DFT results

We ran PBE on the (010) surface plane of MoGeO<sub>4</sub> (space group Cmmm) (slab thickness = 6.7 Å) (remark: not the ground state) and found that its density of states within about 0.2 eV of the Fermi level is 0.377 states/eV per atom, its spin polarisation near the Fermi level is 52.28 % and its largest spin moment on one atom is 1.324 μB. We ran PBEsol on the (101) surface plane of FeMn (space group P4/mmm) (slab thickness = 5.9 Å) (remark: doubtful) and found that its density of states within about 0.2 eV of the Fermi level is 2.187 states/eV per atom. When the (110) surface plane of rock-salt HfC (space group Fm-3m) (slab thickness = 9.7 Å) is calculated with LDA (VWN), the density of states within about 0.2 eV of the Fermi level is 0.321 states/eV per atom. When TaMoS4 (space group Pm) is calculated with SCAN, the density of states within about 0.2 eV of the Fermi level is 0.402 states/eV per atom. When the (110) surface plane of WGeSi (space group I4mm) (slab thickness = 4.6 Å) is calculated with PBE, the density of states within about 0.2 eV of the Fermi level is 0.887 states/eV per atom. When a 2D sheet of PbO-type FeTe (thickness of 4 layers) is calculated with PBE+D3(BJ), the density of states within about 0.2 eV of the Fermi level is 0.603 states/eV per atom, the spin polarisation near the Fermi level is 15.26 % and the largest spin moment on one atom is 2.014 μB. We ran rev-vdW-DF2 on a 2D sheet of PdTa<sub>2</sub>S<sub>6</sub> (space group C2/m) (1 ML) and found that its density of states within about 0.2 eV of the Fermi level is 0.154 states/eV per atom. We ran LDA on a sheet of CuSnS2 (space group P4mm) (2 layers) (remark: doubtful) and found that its density of states within about 0.2 eV of the Fermi level is 0.419 states/eV per atom. When HfZr2N3 (space group P-3m1) is calculated with vdW-DF2, the density of states within about 0.2 eV of the Fermi level is 0.318 states/eV per atom. When the (11-20) surface plane of OsLiO<sub>3</sub> (space group R-3c) (slab thickness = 7.6 Å) is calculated with r2SCAN+rVV10, the density of states within about 0.2 eV of the Fermi level is 0.352 states/eV per atom. We ran LDA on CaCo2As2 (space group I4/mmm) and found that its density of states within about 0.2 eV of the Fermi level is 0.661 states/eV per atom, its spin polarisation near the Fermi level is 11.34 % and its largest spin moment on one atom is 0.606 μB. As measured, it has an ordered moment of 0.37 μB (for Co, 10 K, saturation magnetisation). We ran PBEsol on a film with its surfaces parallel to the (100) planes of Pd<sub>2</sub>ThSi<sub>2</sub> (approx. thickness 10 Å, Fe instead of the outermost Pd) (remark: doubtful) and found that its density of states within about 0.2 eV of the Fermi level is 0.789 states/eV per atom. When the (111) surface plane of bcc K (slab thickness = 12.1 Å) is calculated with revPBE, the density of states within about 0.2 eV of the Fermi level is 0.615 states/eV per atom. We ran PBEsol on the (111) surface plane of fluorite-type CoSi<sub>2</sub> (space group Fm-3m) (slab thickness = 12.3 Å) and found that its density of states within about 0.2 eV of the Fermi level is 0.526 states/eV per atom. We ran r²SCAN on the (110) surface plane of SnCuAu<sub>2</sub> (space group P4mm) (slab thickness = 7.5 Å) and found that its density of states within about 0.2 eV of the Fermi level is 0.343 states/eV per atom. We ran PBEsol on the (10-10) surface plane of AuLi<sub>2</sub>Mg<sub>3</sub> (space group P-3m1) (slab thickness = 4.0 Å) and found that its density of states within about 0.2 eV of the Fermi level is 0.470 states/eV per atom. When the (10-10) surface plane of NbMnP<sub>2</sub> (space group P-3m1) (slab thickness = 11.3 Å) is calculated with PBEsol, the density of states within about 0.2 eV of the Fermi level is 0.670 states/eV per atom, the spin polarisation near the Fermi level is -24.78 % and the largest spin moment on one atom is 2.406 μB. When a 2D sheet of MoTe<sub>2</sub> (space group P2<sub>1</sub>/m) (1 ML) is calculated with LDA, the density of states within about 0.2 eV of the Fermi level is 0.271 states/eV per atom. We ran PBE on NiAuLi<sub>2</sub>O<sub>4</sub> (space group I-4m2) and found that its density of states within about 0.2 eV of the Fermi level is 0.286 states/eV per atom. When the (0001) surface plane of D019 Co<sub>3</sub>Nb (slab thickness = 6.2 Å) is calculated with rSCAN, the density of states within about 0.2 eV of the Fermi level is 1.652 states/eV per atom. When Ni<sub>2</sub>WTi (space group P4/mmm) is calculated with PBEsol, the density of states within about 0.2 eV of the Fermi level is 0.923 states/eV per atom, the mean Fermi velocity is 2.973 10⁵ m/s and the largest spin moment on one atom is 0.000 μB. We ran PBE on VZr<sub>2</sub>N<sub>3</sub> (space group P-3m1) (remark: doubtful) and found that its density of states within about 0.2 eV of the Fermi level is 0.496 states/eV per atom. When the (0001) surface plane of Sn<sub>3</sub>Pt<sub>2</sub> (space group P6<sub>3</sub>/mmc) (slab thickness = 6.5 Å) is calculated with PBE (remark: doubtful), the density of states within about 0.2 eV of the Fermi level is 0.448 states/eV per atom. When a 2D sheet of black As (thickness of 5 layers) is calculated with r²SCAN, the density of states within about 0.2 eV of the Fermi level is 0.053 states/eV per atom.